Calculated properties

triclinic V₄O₂H₇F (space group #1) was studied in r2SCAN meta-GGA, where its V/N equals 9.9 Å³/atom.
Within GGA-PBEsol, tetragonal MgHfNi₂ (space group #123) is found to have a V/N of 14.5 Å³/atom.
orthorhombic Nb₆Se₃S (space group #38) was studied in rev-vdW-DF2, where its V/N equals 19.0 Å³/atom.
Within GGA-PBEsol, tetragonal Y₂BiPS₂ (space group #115) is found to have a V/N of 21.5 Å³/atom.
Within GGA-PBEsol, Fe2PtAl3 (space group P4/mmm) is found to have a V/N of 12.3 Å³/atom.
Within MACE-MPA-0 (machine-learned potential), Zr3Co2PdAl3 (space group P-62m) is found to have a V/N of 16.4 Å³/atom.
orthorhombic Sr₂Cu₃O₅ (space group #65) was studied in GGA-PBEsol, where its V/N equals 12.9 Å³/atom.
Within PET-OMat-S (machine-learned potential), trigonal CsMoTeO₆ (space group #149) is found to have a V/N of 18.8 Å³/atom.
tetragonal Zr₂TaNb₂VN₂ (space group #107) was studied in r2SCAN meta-GGA, where its V/N equals 14.8 Å³/atom.
Within r2SCAN meta-GGA, orthorhombic CaFe₂Si₂ (space group #69) (remark: doubtful) is found to have a V/N of 15.6 Å³/atom.
trigonal AgCuAl₄ (space group #156) was studied in r2SCAN meta-GGA, where its V/N equals 15.4 Å³/atom.
trigonal SrPt₂CuSi₂ (space group #164) was studied in GGA-PBEsol, where its V/N equals 17.8 Å³/atom.
Within GGA-PBEsol, Mo12CoIr3 (space group Fm-3) is found to have a V/N of 14.8 Å³/atom.
tetragonal W₂SO₅ (space group #99) was studied in PET-OMAD-S (machine-learned potential), where its V/N equals 17.7 Å³/atom.
rhombohedral SnGe₃C₆ (space group #160) was studied in rVV10, where its V/N equals 12.3 Å³/atom.
Within HSE06 hybrid DFT, Hf3AlN (space group Cmcm) is found to have a V/N of 16.7 Å³/atom.
tetragonal RuPb₂ (space group #136) was studied in GGA-PBEsol, where its V/N equals 25.5 Å³/atom.
Within r2SCAN meta-GGA, SrSc4Ni5 (space group P4/mmm) is found to have a V/N of 16.9 Å³/atom.
In4PSb3 (space group R3m) was studied in GGA-PBEsol, where its V/N equals 32.2 Å³/atom.
Within r2SCAN meta-GGA, rhombohedral LaCuS₂ (space group #166) is found to have a V/N of 29.5 Å³/atom. Measurements on LaCuS2 (P21/c) find a volume of 20.70 Å³/atom (diffraction).
Within GGA-PBEsol, BaSrCa2Sb2O (space group Imm2) is found to have a V/N of 28.9 Å³/atom.
Ir4Sb4TeS3 (space group R3) was studied in MACE-MPA-0+D3(BJ) (machine-learned potential), where its V/N equals 19.4 Å³/atom.
Within rVV10, monoclinic SnI₂O₆F₂ (space group #4) is found to have a V/N of 15.0 Å³/atom. As measured, it has a volume of 14.82 Å³/atom (293 K, diffraction).
Within r2SCAN meta-GGA, triclinic SrMo₄W₂S₈ (space group #2) (remark: doubtful: the cells may differ in a second way, such as a distortion that only some of them made, so their differences needn't come from the stated change) is found to have a V/N of 19.4 Å³/atom.
Within PET-OMat-S (machine-learned potential), rock-salt lead telluride is found to have a V/N of 35.5 Å³/atom. As measured, it has a volume of 33.90 Å³/atom (diffraction).
Within SevenNet-l3i5 (machine-learned potential), monoclinic Pb₄S₃ (space group #12) is found to have a V/N of 28.4 Å³/atom.
Within r2SCAN meta-GGA, hexagonal AuBi (space group #194) is found to have a V/N of 25.6 Å³/atom.
monoclinic Ca₂Cu₂Si (space group #15) was studied in PET-OMat-S (machine-learned potential), where its V/N equals 19.8 Å³/atom.
Within PET-OMat-S (machine-learned potential), W3GaAl3Ge2 (space group C2) is found to have a V/N of 15.3 Å³/atom.
orthorhombic Ir₅Rh₄ (space group #71) was studied in GGA-PBEsol, where its V/N equals 13.8 Å³/atom.
Within r²SCAN+D3(BJ), tetragonal SiSe₂ (silicon diselenide) (space group #115) is found to have a V/N of 24.7 Å³/atom. In experiments on SiSe2 (Ibam), the volume is 28.25 Å³/atom (diffraction).
Within r2SCAN meta-GGA, orthorhombic Pb₂Sn₄CdHgTe₈ (space group #69) is found to have a V/N of 31.9 Å³/atom.